Simulation summary

cubic Na3ScF6 in Fm-3m, #225 by SCAN (remark: doubtful) → hole conductivity effective mass (directional harmonic mean) 3.559 m0
orthorhombic Ta3VO8 in Immm, #71, under 20 GPa by PET-OMat-S (machine-learned potential) → atomic volume 11.0 Å3/atom
hexagonal ScTaInC in P63mc, #186, (0001) biaxial strain, ε = -0.8% by DFT (PBEsol) → strain along the (0001) plane normal 0.404 %
tetragonal Sr2MnFeO6 in P4/mmm, #123 by r2SCAN meta-GGA (remark: doubtful: it includes the strain energy of another functional's geometry) → ΔE_f -2.45 eV/atom
orthorhombic GeS in Pnma, -1.5% biaxial strain in the (100) plane by DFT-LDA → theoretical band gap 0.68 eV [measured: unstrained GeS (orthorhombic, Pnma): band gap 1.65 eV (direct)]
monoclinic ZrPt3Si3Ge in Pm, #6, (001) biaxial strain, ε = -2% by vdW-DF-cx → theoretical band gap 0.00 eV
tetragonal PbAs2Nb2O9 in I4/mmm, #139 by PBE+D3(BJ) → volumetric mass density 6.522 g/cm^3, ⟨d_NN⟩ 2.028 angstrom, lattice parameter a 4.050 angstrom, unit-cell edge length c 21.32 angstrom, average distance from the As site to its 4 nearest neighbors 2.034 angstrom
hexagonal Ta4InAlC2 in P-6m2, #187 by PET-OMat-S (machine-learned potential) → bulk elastic modulus 178 GPa
Co2FeAl in Cmmm, Cmmm order with 50% unlike pairs by DFT-LDA → magnetization M 1.25 μB per atom [measured: Co2FeAl (L2_1 Heusler, partly disordered, Fm-3m): saturation moment per atom 1.323 μB (SQUID magnetometry)]
rock-salt RbBr in Fm-3m, #225 by DFT (PBE) → static dielectric constant 5.7 [measured: static permittivity 4.83 (300 K)]
tetragonal PaBr4 in I41/amd, #141 by r2SCAN meta-GGA → frequency of the lowest Γ-point optical mode (negative values denote imaginary frequencies) 14.60 cm⁻¹
hexagonal ZnPb in P-6m2, #187 by PBE+D3(BJ)+SOC → atomic volume 24.1 Å3/atom
CdZnS2 in P3m1, -2.4% biaxial strain in the (0001) plane by AM05 → theoretical E_g^dir 1.280 eV
orthorhombic Hf2NbTa2C5 in Imm2, #44 by DFT (PBE) → density of electronic states g(E) within roughly 0.2 eV on either side of the Fermi level 0.313 states/eV per atom
tetragonal Mg2PdZn in P4/mmm, #123 by revPBE (remark: without LO-TO splitting) → highest Γ-point phonon frequency 263 cm⁻¹
Au7In3Sn2Bi3 in P3m1 by DFT (PBE) → atomic volume 25.3 Å3/atom
tetragonal In2FeF4 in I4/mmm, #139 by r2SCAN meta-GGA → atomic volume 16.7 Å3/atom
tetragonal HfSe2 in I-42d, #122 by DFT (PBEsol) → atomic volume 30.7 Å3/atom
orthorhombic PtPN3 in Amm2, #38 by DFT (PBEsol) → volumetric mass density 5.822 g/cm^3, ⟨d_NN⟩ 1.710 angstrom, lattice parameter a 2.835 angstrom, unit-cell parameter b 5.243 angstrom, average distance from the Pt site to its 5 nearest neighbors 2.125 angstrom
ilmenite ZnSnO3, (0001) biaxial strain, ε = +0.5% by DFT (PBEsol) → strain along the (0001) plane normal -0.470 %
rutile GeO2 by DFT (PBE) (remark: without LO-TO splitting) → highest Γ-point phonon frequency 787 cm⁻¹ [measured: highest zone-centre phonon 873 cm⁻¹ (rutile-type, 300 K, micro-Raman spectroscopy)]
BiTeCl, two-dimensional crystal by DFT (PBEsol) → theoretical band gap 1.65 eV
Ba4SrZr5O15 in Cmmm by r2SCAN+rVV10 → ΔE_f -3.66 eV/atom
monoclinic MnFeP2 in Cc, #9 by DFT (PBEsol) → density of electronic states g(E) within roughly 0.4 eV on either side of the Fermi level 0.685 states/eV per atom, spin polarization P close to the Fermi level -31.64 %, maximum local spin moment 1.129 Bohr magnetons, configurational energy (Pmn21 ordering taken as zero) 11.53 meV atom⁻¹